Computed values

We ran PET-OMat-S (machine-learned potential) on PbZnTe2 in P4/mmm and found that its average volume per atom is 28.1 Å3/atom. We ran DFT-LDA on Bi2TeI in R-3m and found that its average volume per atom is 35.7 Å3/atom. When Cd3Pb3S2Se4 in P3m1 is calculated with N12, the average volume per atom is 31.9 Å3/atom. We ran HSE on ReWCr10 in P-1 (+3% isotropic strain within the (001) plane) and found that its average volume per atom is 12.4 Å3/atom. When C6H4N2O4 in P21/c (at 4.5 gigapascals) is calculated with HSE06+D3, the average volume per atom is 8.7 Å3/atom. When C6H4N2O4 (P21/c) at ambient pressure is measured, the volume is 10.42 Å³/atom (diffraction). When TiPt4S4Se6 in P3m1 is calculated with rev-vdW-DF2, the average volume per atom is 20.1 Å3/atom. When HfAuCuIn in F-43m is calculated with vdW-DF3-opt2, the average volume per atom is 17.6 Å3/atom. When Sc3AlO in Pm-3m (-3% isotropic strain within the (111) plane) is calculated with r2SCAN-L, the average volume per atom is 16.0 Å3/atom. When In5AlAs2P4 in P1 (+1% isotropic strain within the (010) plane) is calculated with GGA-PBEsol, the average volume per atom is 25.5 Å3/atom. When Ca6SiGeO2 in P4/mmm is calculated with HSE, the average volume per atom is 20.9 Å3/atom. When K2Au2ZrTe4 in C2 is calculated with r²SCAN, the average volume per atom is 34.5 Å3/atom. We ran r²SCAN on VWB4 in Pmmm (-2% uniaxial strain parallel to [100]) and found that its average volume per atom is 8.2 Å3/atom. We ran r2SCAN+D3(BJ) on C4Se6 in P21/c (at 2 gigapascals) and found that its average volume per atom is 19.8 Å3/atom. When Pt5Ni7 in Cm is calculated with EAM (force field), the average volume per atom is 12.3 Å3/atom. When Ir4P4Se3S in R3 is calculated with r²SCAN, the average volume per atom is 16.2 Å3/atom. We ran PET-OMat-S (machine-learned potential) on GaAl6BN8 in P3m1 and found that its average volume per atom is 10.2 Å3/atom. We ran r2SCAN+rVV10 on Tl2SnF2Cl4 in C2/m (+2% isotropic strain within the (001) plane) and found that its average volume per atom is 24.6 Å3/atom. When Zr4TiN5 in C2/m is calculated with SevenNet-0 (machine-learned potential), the average volume per atom is 13.8 Å3/atom. When InGa3As2P2 in Pmm2 is calculated with N12, the average volume per atom is 22.4 Å3/atom. We ran HSE on CdTaNi2 in P4/mmm and found that its average volume per atom is 14.9 Å3/atom. When YHCl2 in P63/mmc is calculated with HSE06+D3(BJ), the average volume per atom is 18.8 Å3/atom. When CsKO8BrCl in R3m is calculated with vdW-DF, the average volume per atom is 18.6 Å3/atom. We ran r²SCAN on Rb2MgMnF6 in P4/mmm (+1.5% isotropic strain within the (001) plane) (remark: not the ground state) and found that its average volume per atom is 14.5 Å3/atom. We ran HSE06+D3 on C6H12Cl2HgN4Te3 in P-1 and found that its average volume per atom is 14.3 Å3/atom. When Na2AuGaF6 in C2/m (-0.5% isotropic strain within the (100) plane) is calculated with PET-OMAD-S (machine-learned potential), the average volume per atom is 14.4 Å3/atom. We ran Stillinger-Weber (force field) on Cd2Hg2S3Se in Pm (-0.75% biaxial strain in the (010) plane) and found that its average volume per atom is 25.5 Å3/atom. We ran PET-OMat-S (machine-learned potential) on Pb2Hg4SSe5 in P3m1 and found that its average volume per atom is 33.0 Å3/atom. When Zr2NiSi in Pmmn is calculated with PET-MAD-S 1.6 (machine-learned potential), the average volume per atom is 17.5 Å3/atom. We ran BEEF-vdW on CdHgSeTe in P3m1 and found that its average volume per atom is 34.5 Å3/atom. We ran HSE12 on MoN in P63/mmc and found that its average volume per atom is 9.7 Å3/atom. As measured, MoN (P63mc) has a volume of 10.01 Å³/atom (diffraction). We ran PET-OMAD-S (machine-learned potential) on LuAgS2 in I41md (at 1.5 GPa) and found that its average volume per atom is 19.6 Å3/atom. When Hf3Co2Ag3 in P-62m is calculated with SevenNet-0 (machine-learned potential), the average volume per atom is 17.5 Å3/atom.